Computed values

Mo3Al4 in I4/mmm | r2SCAN | V/N 15.2 Å³ per atom
Ti2Ta2Zn in Fmmm | r2SCAN+SOC | V/N 16.9 Å³ per atom
CdZnPb2As4 in I-4 | r2SCAN | V/N 28.3 Å³ per atom
Cu2HgGeS4 in Fmm2 | HSE06 | V/N 20.2 Å³ per atom; vs observed: Cu2HgGeS4 (I-42m): volume = 19.84 Å³/atom (diffraction)
SrBi2S6 in P-31m | TM | V/N 27.6 Å³ per atom
MgCd4S3Se2 in R3m | HSE06 | V/N 26.3 Å³ per atom
Rb4Al5In in Imm2 | PBEsol | V/N 32.3 Å³ per atom
Y2PdAg in P4/mmm | PET-MAD-S 1.6 (machine-learned potential) | V/N 22.7 Å³ per atom
alpha′-Ag3In in Pm-3m | PET-OMat-S (machine-learned potential) | V/N 19.0 Å³ per atom; vs observed: volume = 17.79 Å³/atom (diffraction)
strontium scandate in Cmcm | r2SCAN | V/N 12.7 Å³ per atom
RuAsSe in P2_1/c | PBEsol | V/N 17.3 Å³ per atom
PtAgCu2 in P4/mmm | r2SCAN | V/N 13.9 Å³ per atom